Simulation summary

When an isolated sheet of MoO3 is calculated with r2SCAN+rVV10, the E_vac − E_CBM is 6.7 eV. We ran PET-MAD-S 1.6 (machine-learned potential) on eulytite (Bi4O12Si3) (+1.6% uniaxial strain along [001]) and found that its elastic strain energy is 1.419 meV atom⁻¹ and its σ (uniaxial, tension positive) is 1.944 GPa. When Co4SiGe3 in R3 (+3% biaxial strain in the (0001) plane, other dimensions held) is calculated with PET-OMat-S (machine-learned potential), the elastic strain energy is 23.41 meV atom⁻¹ and the mean in-plane stress (negative in compression) is 9.534 GPa. When NaCl-type SbSn is calculated with PET-OMAD-S (machine-learned potential), the volume per atom is 28 Å³/atom. Experimentally, it has a volume of 28.79 Å³/atom (diffraction). When TaCo3 in R-3m (+4.5% uniaxial strain along [0001]) is calculated with MACE-MPA-0 (machine-learned potential), the volume per atom is 12 Å³/atom. Measurements on unstrained TaCo3 (R-3m) find a volume of 12.21 Å³/atom (diffraction). We ran GW (G0W0@PBE) on trigonal AsLaLi3P in P3m1 and found that its computed smallest valence-to-conduction band gap at the same k-point is 1.365 eV. We ran DFT (PBE) on α-Ta2C in P-3m1 (at 20 GPa) and found that its ΔV/V0 is -6.481 %. When SrTiO3 in Amm2 (+1.6% uniaxial strain along [100]) is calculated with DFT (PBEsol) (remark: doubtful: the cell may not be fully relaxed), the ⟨ε∞⟩ is 6.312. Measurements on unstrained SrTiO3 (cubic perovskite, Pm-3m) find an electronic permittivity of 5.1 (single crystal, ellipsometry). We ran DFT (PBE) on hexagonal CoGeTi in P-62m and found that its cell length a is 6.176 Å, its lattice parameter c is 3.754 Å, its D_calc is 7.207 g/cm³, its mean nearest-neighbour distance is 2.469 Å, its minimum first-shell coordination distance d_min of Ge is 2.390 Å and its d_max from Ge to its first coordination shell is 2.668 Å. When CoGeTi (P-62m) is measured, a = 6.222, c = 3.727 Å (Fe2P type, hexagonal, X-ray diffraction). We ran DFT (PBE) on rhombohedral Al2GaLuO6 in R3 and found that its computed smallest valence-to-conduction band gap at the same k-point is 4.047 eV. We ran PET-OMat-S (machine-learned potential) on Co3PdFe3 in R3 (remark: without LO-TO splitting) and found that its highest Γ-point phonon frequency is 260 cm-1. When hexagonal AlGaIn2O6 in P-6m2 is calculated with PBEsol+D3, the Debye temperature ΘD from the average sound velocity is 531.3 K. When RuW7 in Im-3m is calculated with DFT (LDA), the DOS near EF (about ±0.2 eV) is 0.724 states/eV per atom. We ran LDA (VWN) on hexagonal ordered Mo0.5W0.5Te2 in P-6m2 (remark: doubtful) and found that its hole effective mass (harmonic mean over directions) is 0.543 m0. We ran HSE06@PBE on rhombohedral Li2Na2SeTe in R3m and found that its computed Eg is 2.9 eV. When monoclinic Cu2Pt in C2/m (+2% biaxial strain in the (001) plane) is calculated with PET-MAD-S 1.6 (machine-learned potential), the elastic strain energy is 8.837 meV atom⁻¹ and the mean in-plane stress (negative in compression) is 5.448 GPa.